Calculated properties

hcp Pd (P63/mmc) (-1% biaxial strain in the (10-10) plane) was studied in GFN1-xTB (tight binding), where its frequency of the lowest Γ-point optical mode (negative values denote imaginary frequencies) equals 56.12 1/cm.
Fe3Sn (Fm-3m) was studied in DFT (LDA), where its mean atomic volume equals 12.4 Å3/atom. Experiment gives Fe3Sn (P63/mmc) a volume of 13.98 Å³/atom (diffraction).
tantalum trialuminide (TaAl3) (I4/mmm) (keeping the HfAl3 lattice) was studied in r²SCAN+rVV10, where its average DOS within approximately ±0.2 eV of the Fermi level equals 0.159 states/eV per atom and its average electron speed at the Fermi level equals 3.525 10⁵ m/s.
Within rSCAN, TaNbTiN3 (P-6) is found to have an average DOS within approximately ±0.4 eV of the Fermi level of 0.247 states/eV per atom.
ZrCo6Ge6 (P6/mmm) (+1.6% biaxial strain in the (11-20) plane) was studied in DFT (LDA), where its mean atomic volume equals 12.7 Å3/atom. When unstrained ZrCo6Ge6 (P6/mmm) is measured, the volume is 13.32 Å³/atom (diffraction).
Within DFT-PBEsol, BaSrZr2O6 (Amm2) (remark: without LO-TO splitting) is found to have a highest Γ-point phonon frequency of 752 1/cm.
CuScPCl (R3m) (on the lattice of CuScAsCl) was studied in vdW-DF (remark: doubtful), where its average DOS within approximately ±0.2 eV of the Fermi level equals 0.893 states/eV per atom.
PbSi7C4Ge4 (P3m1) was studied in DFT-PBEsol, where its mean atomic volume equals 15.5 Å3/atom.
Within PBE+SOC, a nanosheet of calcium hydride iodide (CaHI) (keeping the CaHBr lattice) is found to have a conduction band minimum below the vacuum level of 2.65 eV.
Zn2AgBiO4 (Pmc21) (biaxial ε∥ = +4.5%, (001) plane) was studied in DFT-PBEsol, where its a-axis length equals 3.198 angstrom, its b lattice parameter equals 11.96 angstrom, its unit cell dimension c equals 5.997 angstrom, its mass density equals 7.408 g/cc, its mean nearest-neighbour (NN) spacing equals 2.074 angstrom and its minimum first-shell coordination distance d_min of O equals 2.041 angstrom.
Within MACE-MPA-0 (machine-learned potential), TiGe (P63mc) (keeping the SnGe lattice) (remark: without LO-TO splitting) is found to have a highest Γ-point phonon frequency of 194 1/cm.
AlBN2 (P3m1) was studied in PBEsol+D3(BJ), where its average electron effective mass equals 0.49 m_0.
Within RPBE, 21R-SiC (R3m) (-1% biaxial strain in the (0001) plane) is found to have an average electron effective mass of 0.51 m_0. When unstrained SiC (α, P63mc) is measured, the electron mass is 0.6 m_e (averaged effective mass).
Within PET-MAD-S 1.6 (machine-learned potential), ordered Hf0.5Ti0.5C (Pmmn) is found to have a frequency of the lowest Γ-point optical mode (negative values denote imaginary frequencies) of 128.8 1/cm.
HfZrTi2Mo2N6 (Pm) (biaxial ε∥ = -2%, (001) plane) was studied in DFT (r2SCAN), where its average DOS within approximately ±0.4 eV of the Fermi level equals 0.306 states/eV per atom, its strain energy equals 12.80 meV/atom and its average in-plane stress (σxx + σyy)/2 (tensile > 0) equals -9.534 GPa.
pyrochlore Y2Ge2O7 (Fd-3m) was studied in HSE06@PBE, where its calculated minimum vertical band gap equals 5.184 eV.